Sc3P (Pnma) was studied in r2SCAN, where its volume equals 20.6 Å³ per atom. Within r2SCAN, AgTeO2(NO3) (Pbcn) is found to have a volume of 13.1 Å³ per atom. In the lab, AgTeO2(NO3) (Pbcn) shows a volume of 13.16 Å³/atom (diffraction). Within r2SCAN, LaTaO4 (lanthanum tantalum oxide) (P2/c) is found to have a volume of 13.8 Å³ per atom. In experiments on LaTaO4 (Cmc21), the volume is 13.63 Å³/atom (diffraction). Tl3VSe4 (thallium vanadium selenide) (I-43m) was studied in r²SCAN+rVV10, where its volume equals 28.9 Å³ per atom. CdInPSe (R3m) was studied in r²SCAN+rVV10, where its volume equals 26.8 Å³ per atom. BiInTa2O8 (bismuth indium tantalum oxide) (P-1) was studied in r2SCAN, where its volume equals 12.8 Å³ per atom. Within r2SCAN, spinel Mg2SiO4 is found to have a volume of 9.4 Å³ per atom. Measurements on it find a volume of 9.36 Å³/atom (diffraction). pyrochlore Y2Ge2O7 (Fd-3m) was studied in r2SCAN, where its volume equals 11.1 Å³ per atom. In the lab, Y2Ge2O7 (P43212) shows a volume of 13.01 Å³/atom (295 K, diffraction). Within r²SCAN+U, Ti15TaO32 (titanium tantalum oxide) (P-4m2) is found to have a volume of 11.6 Å³ per atom. Within r2SCAN, spinel Co3Se4 (Fd-3m) is found to have a volume of 17.8 Å³ per atom. In the lab, Co3Se4 (C2/m) shows a volume of 16.40 Å³/atom (diffraction). Within r2SCAN, NiV2Se4 (C2/m) is found to have a volume of 18.8 Å³ per atom. In experiments on NiV2Se4 (C2/m), the volume is 17.41 Å³/atom (diffraction). Within r2SCAN, CaTiO3 (Cmcm) is found to have a volume of 11.2 Å³ per atom. Experimentally, CaTiO3 (Pnma) has a volume of 11.18 Å³/atom (298 K, diffraction).